DFT results

## Al2Si3O8(OH)2 (P1)
HSE06 results
calculated smallest direct gap: 7.35 eV

## Na2HoScO4 (R-3m)
HSE06 results
remark: 4f levels left out
calculated smallest direct gap: 6.20 eV

## MgAl2H8 (C2/m)
HSE06 results
calculated smallest direct gap: 4.46 eV

## Li4WO5 (P-1)
HSE06 results
calculated smallest direct gap: 5.11 eV
observed: optical gap = 4.12 eV (powder, absorption onset in UV-Vis diffuse reflectance)

## Hf2BrCl5 (Amm2)
HSE06+D3 results
calculated smallest direct gap: 1.10 eV
crystal density: 4.87 g/cm^3

## β-TiCl3
r2SCAN+U+rVV10 results
calculated smallest direct gap: 1.62 eV

## LiCaBi (P6_3/mmc)
HSE06 results
calculated smallest direct gap: 1.11 eV

## LiVCl3 (R3c)
r2SCAN+U results
calculated smallest direct gap: 2.86 eV

## Hf2Sn2Se5S (Pmn2_1)
HSE06+D3 results
calculated smallest direct gap: 1.20 eV
crystal density: 6.84 g/cm^3
E_hull (compound itself excluded from the hull): 23 meV atom⁻¹

## NaEu2BiO6 (R3)
r2SCAN+rVV10 results
calculated smallest direct gap: 0.37 eV

## Li2BeS2 (Fdd2)
r2SCANh results
calculated smallest direct gap: 4.34 eV
crystal density: 1.90 g/cm^3

## CsCH3 (P6_3mc)
HSE06 results
calculated smallest direct gap: 3.09 eV

## Rb2MgVF6 (Fm-3m)
r2SCAN+U results
calculated smallest direct gap: 3.58 eV

## Rb3Ag3As2 (R-3m)
HSE06 results
calculated smallest direct gap: 2.00 eV

## NaYSe2 (R-3m)
HSE06 results
calculated smallest direct gap: 3.75 eV
crystal density: 4.37 g/cm^3
E_hull (compound itself excluded from the hull): -138 meV atom⁻¹

## GaAl(BO3)2 (R-3)
PBE results
calculated smallest direct gap: 4.62 eV

## Ba2Cu3O4Cl2 (I4/mmm)
HSE06 results
calculated smallest direct gap: 3.22 eV
crystal density: 4.64 g/cm^3

## Na6BiAs (P-6m2)
HSE06 results
calculated smallest direct gap: 0.27 eV
crystal density: 3.15 g/cm^3
E_hull (compound itself excluded from the hull): 16 meV atom⁻¹

## MnUO4 (R-3m)
HSE06 results
calculated smallest direct gap: 2.43 eV

## NaBeAs (P6_3/mmc)
HSE06 results
calculated smallest direct gap: 2.11 eV
crystal density: 3.16 g/cm^3
E_hull (compound itself excluded from the hull): -121 meV atom⁻¹
observed: density = 3.16 g/cm³ (Ni2In type, directly measured density)

## MnW2Cl8 (P2/m)
r2SCAN+U+rVV10 results
calculated smallest direct gap: 3.60 eV

## Y(OH)S (P2_1/m)
HSE06 results
calculated smallest direct gap: 4.16 eV

## PdICl (P-1)
HSE06 results
calculated smallest direct gap: 1.95 eV

## KCuCd3S4 (R3m)
HSEsol results
calculated smallest direct gap: 1.12 eV
crystal density: 4.53 g/cm^3
E_hull (compound itself excluded from the hull): 5 meV atom⁻¹